DFT results

crystal, symmetry, case, method, remark, top zone-centre optical mode [cm-1], measured
CdPbP2, "I-42d, No. 122", -, DFT-r2SCAN, without LO-TO splitting, 309, -
SrCO3, "R3m, No. 160", [1-100] axis strained uniaxially by -1%, PBEsol+D3(BJ), without LO-TO splitting, 1447, "unstrained SrCO3 (Pnma): highest zone-centre phonon 1546 cm⁻¹ (298 K, Raman spectroscopy)"
Cd4S2SeTe, "P-4m2, No. 115", -, DFT-r2SCAN, without LO-TO splitting, 268, -
TiO2, Pna21, on the lattice of GeO2, rigid-ion Morse (force field), without LO-TO splitting, 1002, "unstrained TiO2 (rutile, P42/mnm): highest zone-centre phonon 826 cm⁻¹ (single crystal, B2g mode)"
Ta3NbCo4Ge4, P-43m, +1% uniaxial strain along [110], DFT-r2SCAN, without LO-TO splitting, 318, -
defect chalcopyrite ZnGa2Se4, -, -, DFT-PBEsol, without LO-TO splitting, 254, highest zone-centre phonon 259 cm⁻¹ (room-temperature Raman)
CuInBr4, "I-4, No. 82", -, DFT-PBEsol, without LO-TO splitting, 215, -
GaAlNP, "P3m1, No. 156", -, DFT-r2SCAN, without LO-TO splitting, 735, -
PtPdSi, "F-43m, No. 216", -, PET-OMAD-S (machine-learned potential), without LO-TO splitting, 326, -
BeHg3S2Se2, "Fmm2, No. 42", (001) in-plane biaxial strain of +1%, DFT-r2SCAN, without LO-TO splitting, 519, -
RaGa2Br6, "R3, No. 146", -, PET-MAD-S 1.6+D3(BJ) (machine-learned potential), without LO-TO splitting, 308, -
LiYSTe, "P3m1, No. 156", -, LDA+SOC, without LO-TO splitting, 400, -